Calculated properties

| formula | observed | functional | calculated least direct gap [eV] |
|---|---|---|---|
| π-phase tin selenide | SnSe (orthorhombic (GeS-type, Pnma)): smallest direct gap = 1.07 eV (single crystal, 20 K, photoreflectance) | HSE | 1.63 |